Ba3GeO (Pnma): theory against experiment

Lattice thermal conductivity at 300 K
- calculated, Boltzmann equation in PET-MAD, on a structure that the potential relaxed and DFT didn't, by the Boltzmann equation in a learned potential: 1.11 W/(m K)
- calculated, r²SCAN+rVV10: 1.2 W/(m K)
- calculated, Boltzmann equation in the hybrid HSE06, by the Boltzmann equation in HSE06: 1.08 W/(m K)
- calculated, Boltzmann equation in r²SCAN: 1.11 W/(m K)
- calculated, Boltzmann equation in r²SCAN+rVV10: 1.17 W/(m K)
- lab: 0.77 W/(m K) (thermal conductivity, polycrystal, 80.4% dense, 300 K, less the electrons' part, laser flash)

Band gap
- calculated, SCAN+rVV10: 0.47 eV
- calculated, r²SCAN: 0.51 eV
- calculated, sX-LDA: 0.36 eV
- calculated, HSE06: 0.62 eV
- calculated, GW (G₀W₀@r²SCAN): 0.68 eV
- calculated, TM: 0.28 eV
- calculated, r²SCANh: 0.84 eV
- calculated, DD-r²SCANH with spin-orbit coupling: 0.68 eV
- calculated, evGW0@PBEsol: 0.43 eV
- calculated, G0W0 with spin-orbit coupling: 0.69 eV
- calculated, PBEsol: 0.22 eV
- calculated, M06: 1.20 eV
- calculated, r²SCAN+D3(BJ): 0.50 eV
- calculated, PBE: 0.33 eV
- lab: 0.58 eV (optical gap, at an unstated temperature, by diffuse reflectance, on a polycrystal)